PBEsol run on frankdicksonite (barium difluoride), under biaxial strain of -3% in the (111) plane (remark: without LO-TO splitting) finished: highest zone-center phonon frequency = 263 cm⁻¹ [lab value: unstrained BaF2 (fluorite, Fm-3m): highest zone-centre phonon = 240.9 cm⁻¹ (single crystal, 300 K, Raman spectroscopy)]
revTPSS run on Y2PS in P4/mmm finished: volume = 21.8 Å³ per atom